Within SevenNet-l3i5 (machine-learned potential), Ga2Sn (P63/mmc, No. 194) is found to have a formation energy of 0.06 eV/atom.
Within EAM (force field), NiAu7 (Fm-3m) is found to have a mean atomic volume of 16.3 Å³ per atom.
CoCuGeSi (Pmc21, No. 26) (uniaxial ε_[010] = +2.4%, ε⊥ = 0) was studied in GGA-PBEsol, where its ⟨dNN⟩ equals 2.319 Å, its shortest center-to-vertex distance in the Ge coordination polyhedron equals 2.346 Å and its distance from Ge to its farthest first-shell neighbor equals 2.738 Å.
wurtzite MgTe (P63mc, No. 186) (uniaxial ε_[1-100] = +3%, ε⊥ = 0) was studied in GGA-PBEsol, where its ⟨dNN⟩ equals 2.815 Å, its shortest center-to-vertex distance in the Mg coordination polyhedron equals 2.815 Å and its distance from Mg to its farthest first-shell neighbor equals 2.827 Å.
Within PET-OMat-S (machine-learned potential), CaGa2S4 (Cccm) is found to have a mean atomic volume of 22.7 Å³ per atom. As measured, CaGa2S4 (P21/c) has a volume of 22.55 Å³/atom (270 K, diffraction).
Within mBJ, YSc3AlN5 (Imm2) (+2.4% biaxial strain in the (010) plane, other dimensions held) is found to have a theoretical minimum direct band gap of 1.589 eV.
CoPtSn4 (P4/mmm) was studied in RPBE, where its formation energy equals -0.12 eV/atom.
Within SevenNet-l3i5 (machine-learned potential), LiDy4FeCd2 (R-3m, No. 166) is found to have a mean atomic volume of 24.7 Å³ per atom.